| Crystal | Symmetry | expt. | Functional | Result |
|---|---|---|---|---|
| Fe2As | R-3m | Fe2As (P4/nmm): volume = 13.10 Å³/atom (diffraction) | r2SCAN meta-GGA | V/N 14 Å³ per atom |
| wittichenite BiCu3S3 | - | optical gap = 1.45 eV (approximate value) | HSE06 hybrid DFT | theoretical band-gap energy 1.7 eV |
| Ti4Sb7Se17 | P1 | - | r2SCAN+D4 | ΔE_f -0.7 eV/atom |
| CuSc3O6 | P-1 | - | r2SCAN meta-GGA | ΔE_f -3.0 eV/atom |